Zr$_{10}$PdPt in C2/m; PBEsol; computed band-gap energy: 0.00 eV
LiBi in R$\bar{3}$m; r2SCAN; computed band-gap energy: 0.00 eV [lab value: LiBi (α, L1_0, P4/mmm): band gap 0 eV (a metal, no gap)]
SnSi$_6$C$_3$Ge$_4$ in R3m; HSE06; computed band-gap energy: 0.00 eV
carbon dioxide (CO$_2$) in Fm$\bar{3}$m; rev-vdW-DF2; computed band-gap energy: 0.00 eV
BeCdHgSe$_3$ in P3m1, under biaxial strain of +1% in the (0001) plane; ωB97X; computed band-gap energy: 5.59 eV
FePt2Ni in P4/mmm, +2.25% shear strain between [110] and [001]; HSE06; computed band-gap energy: 0.00 eV
Ta5Mn4Ni in P4/mmm, +3% biaxial strain in the (001) plane; vdW-DF-C09; computed band-gap energy: 0.00 eV
RbCuMnTe$_2$ in I$\bar{4}$m2, uniaxial ε_[001] = +2.4%, ε$_⊥$ = 0; HSE06; computed band-gap energy: 1.79 eV
trifluoromethyl iodide (CIF$_3$) in Cmc2$_1$, ε$_{biax}$ = +1.5% in the (010) plane, all other strains zero; rev-vdW-DF2; computed band-gap energy: 3.16 eV
CsTaBr3 in P63/mmc, on the lattice of CsTaCl3; mBEEF; computed band-gap energy: 0.00 eV
CoPd$_5$ in Cmmm, at p = 2.5 GPa; PBEsol+DMFT; computed band-gap energy: 0.00 eV
stannic oxide (SnO$_2$) in I4/m, +2.25% shear, axes [100] and [001]; HSE06@PBE; computed band-gap energy: 3.59 eV [lab value: unstrained SnO2 (P42/mnm): band gap 3.6 eV (bulk)]
magnesium telluride (MgTe) in F$\bar{4}$3m, under biaxial strain of +0.5% in the (110) plane; GW (G0W0 from PBE); computed band-gap energy: 3.64 eV [lab value: unstrained MgTe (F-43m): band gap 3.6 eV]
Rb$_2$CaCl$_2$I$_2$ in I4/mmm; HSE06; computed band-gap energy: 5.23 eV
Mo$_4$IrPt$_2$Ni in Amm2; TM; computed band-gap energy: 0.00 eV
W$_2$MoSe$_6$ in P$\bar{6}$m2, under biaxial strain of -0.75% in the (0001) plane; sX-LDA; computed band-gap energy: 1.32 eV